Cd2SSe in P-4m2 (+1% uniaxial strain along [001]) was studied in rev-vdW-DF2, where its electron band mass equals 0.07 m_e.

Within r²SCAN, tetragonal NiPtCu₂ in I4/mmm (remark: doubtful) is found to have a DOS near EF (about ±0.2 eV) of 0.908 states/eV per atom.

Measurements on unstrained Y2C (R-3m) find a resistivity of 446 μΩ cm (293 K) and a resistivity of 217 μΩ cm (polycrystal, 300 K). Within PBEsol, Y2C in R-3m (-3% biaxial strain in the (0001) plane) is found to have a phonon-induced electrical resistivity parallel to the basal plane at 300 K of 30.39 micro-ohm cm, a ρph(300 K) along c of 74.55 micro-ohm cm, an electron-phonon interaction constant lambda of 0.303 and an electron mean free path (EMFP) at 300 K of 5.227 nm.

Within Stillinger-Weber (force field), trigonal HgZnS₂ in P3m1 is found to have an elastic stiffness c44 of 22.89 GPa, a ν_VRH of 0.354, a longitudinal wave speed cL in a polycrystal of 4.497 km/s, a polycrystalline shear wave velocity of 2.138 km/s and a Debye characteristic temperature from elastic data of 254.4 K.

In experiments on unstrained Sb (alpha (grey), rhombohedral, R-3m), the density is 6.68 g/cm³ (298 K). In experiments on unstrained Sb (trigonal, R-3m), a = 4.307, c = 11.273 Å. rhombohedral antimony in R-3m (biaxially strained by -2.25% in the (10-10) plane) was studied in PBEsol, where its lattice parameter c equals 10.82 Å, its ρ_calc equals 6.970 g cm⁻³, its mean distance to the closest neighbouring atom equals 2.902 Å, its shortest Sb–neighbor distance in the first coordination shell equals 2.902 Å and its out-of-plane strain normal to (10-10) equals 1.847 %.

Within PBEsol, rhombohedral CdMgS₂ in R3m is found to have an incompressibility of 60 GPa.

Within PBEsol, CuAu-ordered Ga2PAs in P-4m2 (+0.75% biaxial strain in the (001) plane) is found to have a polycrystalline shear wave velocity of 3.165 km/s and a Debye characteristic temperature from elastic data of 375.7 K.

When ZnO (F-43m) is measured, the band gap is 3.27 eV (zinc blende). zincblende zinc(II) oxide was studied in r²SCAN, where its calculated Eg equals 1.12 eV.

Within PBEsol, rhombohedral HgZnTe₂ in R3m is found to have an elastic stiffness c44 of 16.02 GPa, a ν_VRH of 0.327, a longitudinal wave speed cL in a polycrystal of 3.142 km/s, a polycrystalline shear wave velocity of 1.593 km/s and a Debye characteristic temperature from elastic data of 168.9 K.

rhombohedral Ge₂STe in R3m (biaxially strained by -0.75% in the (0001) plane) was studied in rev-vdW-DF2, where its incompressibility equals 41 GPa.

Within r²SCAN, rocksalt hafnium monocarbide is found to have a cell volume per atom of 12.5 Å3/atom.

tetragonal B₂AsN in P-4m2 was studied in rSCAN, where its cell volume per atom equals 9.5 Å3/atom.